Simulation summary

Calculations on Na2Ca11Mg21Ga2O36 (P-3m1) with PBE0 yield a calculated band gap E_g of 5.7 eV.
Calculations on Cu7 La6 O14 Sc1 (R-3, #148) with r²SCANh yield a calculated band gap E_g of 3.5 eV.
With hybrid DFT (HSE06), we obtain for O4 Th1 Zr1 (C2/c, #15) a calculated band gap E_g of 6.0 eV.
With hybrid DFT (HSE06), we obtain for Au1 In3 O6 (P-1, #2) a calculated band gap E_g of 2.6 eV.
With hybrid DFT (HSE06), we obtain for Ge2 Si2 Sn1 (C2, #5) a calculated band gap E_g of 1.0 eV.
Calculations on CaIr2P2 (P3221) with DFT (r2SCAN) yield a calculated band gap E_g of 0.5 eV.
With DFT (r2SCAN), we obtain for C5 Ta6 (C2/m, #12) a calculated band gap E_g of 0.0 eV.
With r²SCAN+rVV10, we obtain for Mg2 Se12 Sn5 (P2/m, #10) a calculated band gap E_g of 0.6 eV.
With hybrid DFT (HSE06), we obtain for Ca2 O1 Se1 (Pmmm, #47) a calculated band gap E_g of 2.7 eV.
With hybrid DFT (HSE06), we obtain for Lu6Mg5Ge5O24 (I-42d) a calculated band gap E_g of 5.0 eV.
Calculations on Bi1 F3 In2 O3 (P-1, #2) with DFT (r2SCAN) yield a calculated band gap E_g of 2.6 eV.
Calculations on YGaS2 (R-3m) with DD-r²SCANH with spin-orbit coupling yield a calculated band gap E_g of 1.8 eV.
With hybrid DFT (HSE06), we obtain for zircon-type LuVO4 (I41/amd, #141) a calculated band gap E_g of 4.6 eV. Experimentally, LuVO4 (I41/amd) has a band gap of 3.8 eV (single crystal).
Calculations on Al1 Au1 Ca1 F10 (P3, #143) with hybrid DFT (HSE06) yield a calculated band gap E_g of 4.4 eV.
Calculations on Ca3SiO (R-3m) with hybrid DFT (HSE06) yield a calculated band gap E_g of 1.2 eV. As measured, Ca3SiO (Pnma) has a band gap of 0.87 eV (powder, diffuse reflectance).
Calculations on B1 Bi1 O3 (P212121, #19) with HSEsol yield a calculated band gap E_g of 4.9 eV.
Calculations on Hf9 Mg6 N16 (P-42m, #111) with hybrid DFT (HSE06) yield a calculated band gap E_g of 1.7 eV.
Calculations on monoclinic LaTaO4 with G0W0 with spin-orbit coupling yield a calculated band gap E_g of 5.5 eV.
With DD-r²SCANH with spin-orbit coupling, we obtain for CeTh7O16 (Fm-3m) a calculated band gap E_g of 4.0 eV.
With HSEsol, we obtain for As1 Pd6 S1 (Pmc21, #26) a calculated band gap E_g of 0.0 eV.
With DFT (r2SCAN), we obtain for Mg1 Na2 Nb4 O8 (P2/m, #10) a calculated band gap E_g of 1.6 eV.
Calculations on Li3La3Sb4 (I-43d) with r²SCAN+rVV10 yield a calculated band gap E_g of 0.5 eV.
Calculations on β-Ca2SiO4 with evGW0 yield a calculated band gap E_g of 8.2 eV.
Calculations on Ba1 Mg1 Si1 (P4/nmm, #129) with DFT (r2SCAN) yield a calculated band gap E_g of 0.0 eV.